First-principles data

[PBE+D3(BJ)] ordered Zr0.5Ti0.5Br (#156), isolated sheet, 2 layers (remark: doubtful): electron work function = 4.11 eV
[r2SCAN+rVV10] TaVH (Fdd2), (010) surface, 4.5 Å film: electron work function = 4.54 eV
[PBE+D3(BJ)] Ba-Sn compound Ba2Sn (#62), (010) surface, 5.5 Å film: electron work function = 2.11 eV
[PBEsol] Ni (nickel), (111) surface, 16.0 Å film: electron work function = 5.21 eV; vs experiment: work function = 5.35 eV (fcc, (111) face)
[r2SCAN] Mn-Fe compound MnFe2 (#69), (001) surface, 18.1 Å film (remark: doubtful): electron work function = 4.93 eV
[revPBE] GaSb (gallium antimonide), (110) surface slab, about 9 Å thick, with N for the outermost Sb: electron work function = 4.64 eV
[LDA] iron nickel boride (Fe3NiB2) (#42), (110) surface, 5.4 Å film: electron work function = 4.56 eV
[LDA] NiSi, (001) film, about 14 Å thick, with Pt for the outermost Ni: electron work function = 4.71 eV
[r2SCAN] Ca2N (dicalcium nitride) (#166), (11-20) surface, 8.9 Å film: electron work function = 2.27 eV; vs experiment: Ca2N (R-3m): work function = 3.5 eV (photoemission)
[r2SCAN] tantalum niobium nitride (TaNb5N6) (#189), (10-10) surface, 4.4 Å film: electron work function = 3.83 eV
[r2SCAN] Ta-Ti compound Ta3Ti (#225), (110) surface, 7.0 Å film: electron work function = 4.83 eV
[rev-vdW-DF2] Ag (silver), (110) surface, 10.0 Å film: electron work function = 4.46 eV; vs experiment: work function = 4.52 eV (single crystal, (110) face, photoelectric)